DFT results

compound, space group, system, method, remark, result, expt.
NaH2N, #113, "ε_biax = -1.5% in the (001) plane, all other strains zero", r2SCAN+D3(BJ), without LO-TO splitting, highest zone-center phonon frequency 3390 cm-1, "unstrained NaH2N (Fddd): highest zone-centre phonon = 3258 cm⁻¹ (powder, 295 K, Raman spectroscopy)"
ScHfZnGa, #99, -, MS0, -, formation energy -0.44 eV/atom, -